[rVV10] VCrCo6 (P-6m2): energy of formation = -0.1 eV/atom
[PBEsol+D3] AgBiTe2 (I-42d): energy of formation = 0.1 eV/atom
[HSE06] CuBiW2O8 (P1), at 5 GPa: theoretical smallest direct gap = 2.007 eV; vs measured: CuBiW2O8 (P1) at ambient pressure: smallest direct gap 1.95 eV (powder, optical absorption)
[optB88-vdW] BeCd₃S₂Te₂ (R3m): energy of formation = -0.6 eV/atom
[PBEsol] Ga₄Al₃P₃Sb₄ (R3m), -1.6% (0001) biaxial strain: volume = 24 Å³/atom
[r2SCAN] double perovskite Sr₂AlTaO₆ (Fm3̄m), +1.5% equibiaxial strain in (110), other strain components zero: onset of strong absorption (10 per μm) = 4.798 eV, reflectance at 589 nm = 12.65 %, refractive index at 589 nm = 2.104, extinction coefficient at 589 nm = 0.000, refractive index at 193 nm = 1.676, extinction coefficient at 193 nm = 0.721
[MACE-MPA-0 (machine-learned potential)] Sn₃Bi₂Se₃Te₃ (C2/m), +2% (010) biaxial strain: volume = 33 Å³/atom
[PBEsol] Rh3Ni2Cu (P3m1): density = 10.95 g/cm³, mean distance to the nearest neighbour = 2.543 Å, lattice constant a = 2.623 Å, lattice constant c = 12.47 Å, mean distance from the Rh site to its 12 nearest neighbours = 2.611 Å
[HSE06+D3] Kr (Fm-3m): lattice constant a = 6.021 Å, density = 2.550 g/cm³, mean distance to the nearest neighbour = 4.257 Å, shortest distance from Kr to its first shell of neighbours = 4.257 Å, longest distance from Kr to its first shell of neighbours = 4.257 Å; vs measured: a = 5.706 Å (fcc); Kr (fcc, Fm-3m): density 3.07 g/cm³
[r2SCAN] Ti₅C₂N₃ (Immm), +3% equibiaxial strain in (001), other strain components zero: mean distance to the nearest neighbour = 2.151 Å, shortest distance from Ti to its first shell of neighbours = 2.140 Å, longest distance from Ti to its first shell of neighbours = 2.203 Å
[HISS] AgNi₂IO₆ (R3) (remark: not the ground state): volume = 11 Å³/atom
[DSH] SrLa₂SnO₆ (R3̄): theoretical smallest direct gap = 6.978 eV
[r2SCAN+D3(BJ)] MgBi₂Te₄ (R3̄m): energy of formation = -0.5 eV/atom
[r2SCAN] Ta₈Ru₃Cd (P4/mmm): bulk modulus = 215 GPa
[r2SCAN] K₂PbMnV₂O₈ (P3̄m1): volume = 14 Å³/atom
[HSE12s] MnFe₂CoNi (Fmm2), -1% [010] uniaxial strain: theoretical band gap = 0.0 eV
[SevenNet-l3i5+D3(BJ) (machine-learned potential)] AlSiO3 (P-31m): energy of formation = -2.7 eV/atom
[PBEsol+SOC] Ca₂PdAu₃In₂ (P3m1), at 4 GPa: volume = 20 Å³/atom
[N12] KRb₃Li₄Te₄ (I4mm), -0.5% (001) biaxial strain (remark: doubtful): hole mass (harmonic mean over directions) = 0.810 m_e
[N12] LaSc₃As₄Se₄ (Pm), +2.25% equibiaxial strain in (010), other strain components zero: energy relative to the unstrained cell = 9.818 meV/atom, mean in-plane stress, positive in tension = 3.507 GPa
[r2SCAN+D3(BJ)] ordered TiTe₁.₂₅S₀.₇₅ (Cm), at the lattice parameters of Hf₄Te₅S₃ (remark: doubtful: the average over energy may be far from the value at the Fermi level itself, and can even change the other way): density of states within about 0.4 eV of the Fermi level = 0.412 states/eV per atom
[HSE06] K₂In₂IBr₅ (P1): theoretical smallest direct gap = 2.538 eV, shear modulus (Hill average) = 4.71 GPa, Young's modulus (Hill average) = 12.61 GPa, Poisson's ratio (Hill average) = 0.337, longitudinal speed of sound in a polycrystal = 2.321 km/s, transverse speed of sound in a polycrystal = 1.150 km/s
[r2SCAN] IrRuNi₄Al₆ (I4mm): energy of formation = -0.8 eV/atom
[SG4] Ti₂InTe₄ (P2/m) (remark: doubtful): density of states within about 0.2 eV of the Fermi level = 0.707 states/eV per atom
[CHGNet 0.3.0 (machine-learned potential)] bcc Ta: longitudinal speed of sound in a polycrystal = 3.755 km/s, transverse speed of sound in a polycrystal = 1.282 km/s, elastic Debye temperature = 164.6 K; vs measured: longitudinal speed of sound 4159 m/s (293 K), transverse speed of sound 2.07 km/s (ultrasonic), Debye temperature 245 K (representative value)
[HSE06] HgS (R3m), at the lattice parameters of CdS: theoretical smallest direct gap = 0.478 eV; vs measured: unstrained HgS (P3121): band gap 2.0 eV (red form)
[PBEsol] SnZrO₃ (P4mm): volume = 14 Å³/atom
[PBEsol] Co₄Pt₅Cu (P4/mmm) (remark: doubtful): magnetocrystalline anisotropy (positive for an easy axis) = 0.450 meV/atom, magnetocrystalline anisotropy per volume (positive for an easy axis) = 5.547 MJ/m³
[LDA] Sr₂TaO₄ (I4/mmm): energy of formation = -3.4 eV/atom
[HISS] PdH₂ (Fm3̄m): theoretical band gap = 0.0 eV
[PET-OMat-S (machine-learned potential)] TiCo₃B₂ (P6/mmm) (remark: without LO-TO splitting): top optical phonon = 733 cm-1
[LDA] K₂AuCuSe₂ (C2/m): energy of formation = -0.6 eV/atom